Formula & Space group & System & Theory & Remark & Result & lab value \\
\hline
Ir$_2$NiSi$_2$ & P$\bar{3}$m1 & - & GGA-PBEsol & - & enthalpy of formation -0.6 eV/atom & - \\
TiFeIrGa & F-43m & - & r²SCAN & - & enthalpy of formation -0.6 eV/atom & - \\
LuScCu2Si2 & P-6m2 & 2 + 2 superlattice & r²SCAN & - & calculated density 6.703 g/cm^3; mean NN distance 2.524 Å; a 4.060 Å; lattice parameter c 13.99 Å; average distance between Lu and its 12 nearest neighbours 2.991 Å; average distance between Sc and its 12 nearest neighbours 2.862 Å & - \\
ordered Ba$_{0.5}$Sr$_{0.5}$Pb$_2$ & P2/m & (1,1) superlattice & HSE & - & computed band-gap energy 0.0 eV & - \\
Nb10CuAg & Cmmm & 2 + 2 superlattice & r²SCAN & - & enthalpy of formation 0.1 eV/atom & - \\
Pd3Al & Pm-3m & - & HSE & - & density of states within about 0.4 eV of the Fermi energy 0.537 states/eV per atom & - \\
CoGaMn$_2$ & F$\bar{4}$3m & - & GGA-PBEsol & doubtful & 589 nm reflectivity 61.90 %; refractive index at 193 nm 1.761 & - \\
CoGeLaP & P4/nmm & - & PET-OMat-S (machine-learned potential) & - & enthalpy of formation -0.8 eV/atom & - \\
Nb2NiRu & Pmma & 2 + 2 superlattice & GGA-PBEsol & - & enthalpy of formation -0.2 eV/atom & - \\
AlSnTi$_6$ & P$\bar{6}$m2 & (1,1) superlattice & GGA-PBEsol & - & density of states within about 0.4 eV of the Fermi energy 1.106 states/eV per atom & - \\
CoCuAuNi2 & Pmn21 & 2 + 2 superlattice & r²SCAN & doubtful & mean atomic volume 12 Å3/atom & - \\
AgAuCu4 & Amm2 & 1 + 1 superlattice & EAM (force field) & - & Voigt–Reuss–Hill shear modulus 20.10 GPa; VRH-averaged elastic modulus E 57.06 GPa; highest Gamma-point phonon wavenumber of the calculated cell 210.3 cm⁻¹; ν (Hill average) 0.419; longitudinal wave velocity of the polycrystalline aggregate 3.595 km/s; aggregate shear-wave velocity V$_S$ 1.341 km/s & - \\
Hf$_2$Ir$_3$Ni$_3$ & Pmmm & - & GGA-PBEsol & - & density of states within about 0.4 eV of the Fermi energy 0.776 states/eV per atom & - \\
CuRhZr$_2$ & Cmmm & (1,1) superlattice & DFT-LDA & - & density of states within about 0.4 eV of the Fermi energy 0.940 states/eV per atom & - \\
ordered Sr$_{0.5}$Ca$_{0.5}$IrO$_3$ & C2/m & (2,2) superlattice & PBEsol+SOC & - & density of states within about 0.4 eV of the Fermi energy 0.475 states/eV per atom; maximum local spin moment 0.056 μ_B; maximum absolute m$_{orb}$ over all atomic sites 0.003 μ_B & - \\
ordered MnAl$_{0.5}$In$_{0.25}$Ga$_{0.25}$ & P4/mmm & (2,2) superlattice & PET-OMat-S (machine-learned potential) & - & mean atomic volume 14 Å3/atom & - \\
ordered CuAsSe$_{0.5}$S$_{0.5}$ & Pmc2$_1$ & (1,1) superlattice & r²SCAN & - & average distance between Se and its 4 nearest neighbours 2.410 Å & - \\
TiWSi2O8 & Pmm2 & 2 + 2 superlattice & r²SCAN & - & calculated density 6.170 g/cm^3; mean NN distance 1.791 Å; a 6.137 Å; unit cell dimension b 6.171 Å; lattice parameter c 5.910 Å; average distance between W and its 6 nearest neighbours 1.987 Å & - \\
wurtzite CdS & P63mc & - & PET-OMAD-S (machine-learned potential) & - & mean atomic volume 25 Å3/atom & volume = 25.12 Å³/atom (diffraction) \\
CoMoNbTi & P4mm & - & GGA-PBEsol & - & mean atomic volume 15 Å3/atom & - \\
NiPd$_2$PtSi$_2$ & P2$_1$/m & (2,2) superlattice & r²SCAN & - & calculated density 10.49 g/cm^3; mean NN distance 2.316 Å; a 6.172 Å; unit cell dimension b 3.658 Å; lattice parameter c 7.334 Å; cell angle beta (conventional cell) 90.28 deg & - \\
Al$_2$BrClSSe & Pm & (1,1) superlattice & vdW-DF & - & average electron effective mass 0.39 m_e & - \\
AuLa$_2$Si$_2$Zn & P$\bar{6}$m2 & - & SOGGA & - & enthalpy of formation -0.8 eV/atom & - \\
FeB-type titanium monoboride & - & - & TPSS & - & density of states within about 0.4 eV of the Fermi energy 0.538 states/eV per atom & - \\